Computed values

According to PBE+U, BaCoGe2O6 (C2/c) has a lattice constant a of 10.61 Å, a lattice constant b of 9.710 Å, a lattice constant c of 5.593 Å and a β of the conventional cell of 106.4 °. At the DFT-PBEsol level, ZrTaTi2Si4 (Pmmm) (at a pressure of 4 GPa) shows a lattice constant a of 3.613 Å, a lattice constant b of 4.373 Å, a lattice constant c of 7.551 Å, a density of 6.686 g/cm³, a mean distance to the nearest neighbour of 2.597 Å and a shortest distance from Si to its first shell of neighbours of 2.580 Å. At the DFT (LDA) level, ordered PbS0.5Se0.5 (R-3m) shows a lattice constant a of 4.208 Å, a lattice constant c of 20.60 Å, a density of 8.287 g/cm³ and a mean distance to the nearest neighbour of 2.956 Å. According to DFT-PBEsol, Cs2LiVS4 (Fddd) (+1.2% uniaxial strain along [010]) has a lattice constant a of 5.795 Å, a lattice constant b of 13.80 Å, a lattice constant c of 23.92 Å, a density of 3.139 g/cm³, a mean distance to the nearest neighbour of 2.518 Å and a shortest distance from Cs to its first shell of neighbours of 3.512 Å. Measurements on Cs2LiVS4 (Fddd) find a = 5.832, b = 13.61, c = 24.177 Å (diffraction, on the paper's own axes). At the DFT-PBE level, TiTa2Nb2N5 (C2/m) shows a lattice constant a of 9.873 Å, a lattice constant b of 4.352 Å, a lattice constant c of 6.939 Å, a density of 10.41 g/cm³, a mean distance to the nearest neighbour of 2.146 Å and a β of the conventional cell of 134.6 °. At the DFT-PBEsol level, ScTaO4 (Cmmm) shows a lattice constant a of 6.660 Å, a lattice constant b of 6.852 Å, a lattice constant c of 3.112 Å, a density of 6.780 g/cm³ and a mean distance to the nearest neighbour of 1.997 Å. According to DFT-r2SCAN, YZn3 (Fm-3m) (at a pressure of 3 GPa) has a lattice constant a of 6.485 Å, a density of 6.941 g/cm³, a mean distance to the nearest neighbour of 2.808 Å and a mean distance from the Zn site to its 8 nearest neighbours of 2.808 Å. At the PBE+U level, FeCo5O8 (R-3m) shows a lattice constant a of 5.810 Å and a lattice constant c of 14.31 Å. At the DFT-r2SCAN level, Ni2CuSn (F-43m) (at a pressure of 1.5 GPa) shows a lattice constant a of 5.915 Å, a density of 9.616 g/cm³, a mean distance to the nearest neighbour of 2.561 Å, a shortest distance from Ni to its first shell of neighbours of 2.561 Å, a longest distance from Ni to its first shell of neighbours of 2.561 Å and a change in volume of -0.883 %. At the DFT-PBE level, ordered Mg0.5Zn0.5O (C2/m) shows a lattice constant a of 10.07 Å, a lattice constant b of 3.037 Å, a lattice constant c of 5.247 Å, a density of 5.115 g/cm³, a mean distance to the nearest neighbour of 2.133 Å and a β of the conventional cell of 100.0 °. At the DFT-PBE level, AgIn2 (R3m) shows a lattice constant a of 3.454 Å, a lattice constant c of 20.80 Å, a density of 7.822 g/cm³, a mean distance to the nearest neighbour of 2.962 Å, a shortest distance from In to its first shell of neighbours of 2.959 Å and a longest distance from In to its first shell of neighbours of 3.454 Å. According to DFT-PBEsol, ScInSe3 (I-4m2) (+3% equibiaxial strain in (001)) has a lattice constant a of 3.986 Å, a lattice constant c of 16.98 Å, a density of 4.883 g/cm³, a mean distance to the nearest neighbour of 2.627 Å, a shortest distance from In to its first shell of neighbours of 2.559 Å and a longest distance from In to its first shell of neighbours of 2.559 Å. At the DFT-PBE level, Ti5Al2C3 (R-3m) (-1% [0001] uniaxial strain) shows a lattice constant a of 3.080 Å, a lattice constant c of 48.08 Å, a density of 4.153 g/cm³, a mean distance to the nearest neighbour of 2.257 Å, a shortest distance from C to its first shell of neighbours of 2.074 Å and a longest distance from C to its first shell of neighbours of 2.195 Å. In the lab, unstrained Ti5Al2C3 (R-3m) shows a = 3.064, c = 48.23 Å (powder, X-ray diffraction). According to DFT-PBEsol, AgSbS2 (Pmmm) (+1.6% equibiaxial strain in (001)) has a lattice constant a of 3.564 Å, a lattice constant b of 3.815 Å, a lattice constant c of 7.122 Å, a density of 5.038 g/cm³, a mean distance to the nearest neighbour of 2.498 Å and a shortest distance from Sb to its first shell of neighbours of 2.696 Å. When unstrained AgSbS2 (miargyrite, C2/c) is measured, the density is 5.2 g/cm³. According to DFT-PBE, TiTaCSi (R3m) (at a pressure of 4.5 GPa) has a lattice constant a of 3.053 Å, a lattice constant c of 19.82 Å, a density of 8.374 g/cm³, a mean distance to the nearest neighbour of 2.274 Å, a shortest distance from Si to its first shell of neighbours of 2.733 Å and a longest distance from Si to its first shell of neighbours of 3.053 Å. At the DFT-PBE level, In3Ga3B2N8 (P3m1) shows a lattice constant a of 3.215 Å, a lattice constant c of 21.25 Å, a density of 6.000 g/cm³ and a mean distance to the nearest neighbour of 1.850 Å. According to DFT-PBEsol, In5P2As3 (R3m) (+0.75% biaxial strain in the (11-20) plane) has a lattice constant a of 4.266 Å, a lattice constant c of 52.38 Å, a density of 5.227 g/cm³, a mean distance to the nearest neighbour of 2.590 Å, a shortest distance from P to its first shell of neighbours of 2.561 Å and a longest distance from P to its first shell of neighbours of 2.592 Å. At the DFT-PBE level, ilmenite-type ZnGeO3 shows a lattice constant a of 5.042 Å, a lattice constant c of 14.06 Å, a density of 5.989 g/cm³, a mean distance to the nearest neighbour of 1.928 Å, a shortest distance from Zn to its first shell of neighbours of 2.018 Å and a longest distance from Zn to its first shell of neighbours of 2.018 Å. In the lab, ZnGeO3 (R-3) shows a = 4.957, c = 13.86 Å (ilmenite type, high-pressure phase). At the DFT-PBEsol level, In4Sb3I3 (P2/m) (-1.5% biaxial strain in the (001) plane) shows a lattice constant a of 7.178 Å, a lattice constant b of 4.566 Å, a lattice constant c of 9.891 Å, a density of 6.174 g/cm³, a mean distance to the nearest neighbour of 2.909 Å and a shortest distance from I to its first shell of neighbours of 2.895 Å. At the PBE+D3(BJ) level, MoSSe (P-6m2) (+1% uniaxial strain along [0001]) shows a lattice constant a of 3.208 Å, a lattice constant c of 12.51 Å, a density of 6.165 g/cm³, a mean distance to the nearest neighbour of 2.464 Å, a shortest distance from S to its first shell of neighbours of 2.414 Å and a longest distance from S to its first shell of neighbours of 2.414 Å. At the DFT-PBEsol level, β-Si3N4 (-1.2% equibiaxial strain in (0001)) shows a lattice constant a of 7.535 Å, a lattice constant c of 2.927 Å, a density of 3.237 g/cm³, a mean distance to the nearest neighbour of 1.723 Å, a shortest distance from N to its first shell of neighbours of 1.719 Å and a longest distance from N to its first shell of neighbours of 1.735 Å. In the lab, unstrained Si3N4 (β, P63/m) shows a = 7.61, c = 2.92 Å and a density of 3.187 g/cm³ (X-ray density). At the DFT-PBEsol level, AuScO2 (P63/mmc) (+3% equibiaxial strain in (0001)) shows a lattice constant a of 3.309 Å, a lattice constant c of 11.91 Å, a density of 8.055 g/cm³, a longest distance from O to its first shell of neighbours of 2.134 Å and a strain normal to the (0001) plane of -1.812 %. According to PBE+U, NaLiMnO3 (Fdd2) has a lattice constant a of 8.849 Å, a lattice constant b of 17.97 Å and a lattice constant c of 5.942 Å. According to DFT-PBEsol, Ga3PAs2 (I-4m2) has a lattice constant a of 3.954 Å, a lattice constant c of 16.73 Å, a density of 4.951 g/cm³ and a mean distance to the nearest neighbour of 2.410 Å.